Simulation summary

A sheet of Al2Ga4Se3S3 was studied in GGA-PBE, where its calculated E_gap equals 2.2 eV.

NaAsF6 [Fm-3m] was studied in HSE06 hybrid DFT, where its calculated E_gap equals 7.6 eV.

Within PBE+D3, wurtzite GaAs [P63mc] is found to have a calculated E_gap of 0.4 eV. As measured, GaAs (phase not stated) has a band gap of 1.5 eV (p-type, from I-V curves on (110) surface, scanning tunneling spectroscopy).

CuP2RbTi [P-4m2] was studied in HSE06 hybrid DFT, where its calculated E_gap equals 1.3 eV.

Within HSE03, PbSnSSe [R3m] is found to have a calculated E_gap of 0.3 eV.

Within GGA-PBE, the (11-20) surface of PbSi2Ge3 [P3m1] (4.1 Å film) is found to have a calculated E_gap of 0.0 eV.

Within HSE06@PBE, a (001)-oriented surface of rock salt BrLi (film thickness 16.5 Å) is found to have a calculated E_gap of 6.0 eV. When bulk BrLi (Fm-3m) is measured, the optical gap is 7.2 eV (lowest absorption peak).

Within HSE06@PBE, the (111) surface of C [Fd-3m] (6.2 Å film, hydrogen-capped) is found to have a calculated E_gap of 3.7 eV. In experiments on bulk C (diamond, Fd-3m), the band gap is 5.6 eV (0 K).

A two-dimensional (2D) nanosheet of MoSSe [P63mc] (thickness of 3 layers) was studied in DFT-LDA, where its calculated E_gap equals 0.1 eV. In the lab, MoSSe (P3m1) shows an optical gap of 1.78 eV (film, 1 layer, 0 K, photoluminescence of the neutral exciton).

A (100)-oriented surface of monoclinic O2Zr [P21/c] (film thickness 10.1 Å) was studied in GGA-PBEsol, where its calculated E_gap equals 3.5 eV. When bulk O2Zr (P21/c) is measured, the band gap is 5.5 eV.

Within GGA-PBEsol, Al2GaIn5P3Sb5 [Pm] is found to have a calculated E_gap of 0.0 eV.

Within HSE06@PBE, a sheet of Mo2S2SeTe [Cm] (2 layers) is found to have a calculated E_gap of 0.9 eV.

A (110)-oriented surface of β-CSi (7.7 Å film with H-terminated surfaces) was studied in HSE06 hybrid DFT, where its calculated E_gap equals 3.0 eV. Measurements on bulk CSi (3C, F-43m) find a band gap of 2.2 eV (bulk).

The (010) surface of orthorhombic NiGe [Pnma] (3.5 Å film) was studied in r2SCAN meta-GGA, where its calculated E_gap equals 0.0 eV.

Mg4CdO5 [Immm] was studied in HSE06@PBE, where its calculated E_gap equals 3.7 eV.

Within HSE06@PBE, a (11-20)-oriented surface of ClLi4N [R-3m] (film thickness 3.6 Å) is found to have a calculated E_gap of 1.9 eV.

Within PBE+D3(BJ), the (100) surface of NaZnP [P4/nmm] (8.0 Å film) is found to have a calculated E_gap of 0.7 eV.

Within HSE06@PBE, a (001)-oriented surface of NaCl-type BaO (film thickness 13.7 Å) is found to have a calculated E_gap of 3.3 eV. In experiments on bulk BaO (Fm-3m), the band gap is 3.9 eV.

cubic perovskite CsHgF3 [Pm-3m] was studied in r2SCAN meta-GGA, where its calculated E_gap equals 1.2 eV.

Within DFT-LDA, a two-dimensional (2D) nanosheet of NbS2 [P63mc] (thickness of 3 layers) is found to have a calculated E_gap of 0.0 eV. As measured, bulk NbS2 (2H, P63/mmc) has a band gap of 0 eV (a metal, no gap).

Within GGA-PBEsol, wurtzite ZnS [P63mc] is found to have a calculated E_gap of 1.9 eV. In the lab, ZnS (P63mc) shows a band gap of 3.87 eV.

Within r²SCANh, CsI6RbSn [F-43m] is found to have a calculated E_gap of 0.7 eV.

Within HSE06+D3(BJ)-ATM, a sheet of Sn2AsPCl2 [Pm] (2 layers) is found to have a calculated E_gap of 1.0 eV.

ZnCdTe2 [P-4m2] was studied in GGA-PBEsol, where its calculated E_gap equals 0.8 eV.